DFT results

formula; symmetry; system; method; result; expt.
BaSrCuMgO2SeF; #129; -; HSE06+D3; magnetization M 0.00 μ_B/atom; -
Mg5RhPd5Bi; #51; -; r²SCAN; volume 16.4 A^3/atom; -
ZrCo3B2; #166; -; r²SCAN; ΔE_f -0.48 eV/atom; -
Cu2GaAlO4; #164; -; r²SCAN; "ρ_calc 5.74 g/cm3; ΔE vs. competing phases 11 meV per atom; cohesion energy 5.07 eV/atom"; -
NdNi4In; F-43m; (100) surface, no spin; r²SCAN; electron work function 2.99 eV; -
Co2VN3; #44; -; r²SCAN; "modulus of rigidity (G) 54 GPa; elastic modulus 145 GPa"; -
Nb3N5; #63; -; r²SCAN; "modulus of rigidity (G) 94 GPa; elastic modulus 248 GPa"; -
CsZr14Ga4Si8Sb2; #71; -; r²SCAN; ΔE_f -0.89 eV/atom; -
(0001)-oriented 1T-cobalt diselenide surface; -; spin polarization neglected; r2SCAN+rVV10; electron work function 5.81 eV; -
Sc2TaNbSi4O16; #115; -; r²SCAN; magnetization M 0.00 μ_B/atom; -
1T-TiSe2; P-3m1; -; r2SCAN+D4; volume 22.3 A^3/atom; volume = 21.60 Å³/atom (diffraction)
Ba4IrO7; #2; -; r²SCAN; "maximum local magnetic moment 1.14 μB; volume magnetization μ_0M 0.00 T; min(E_non-FM) − E_FM -18 meV per magnetic atom"; -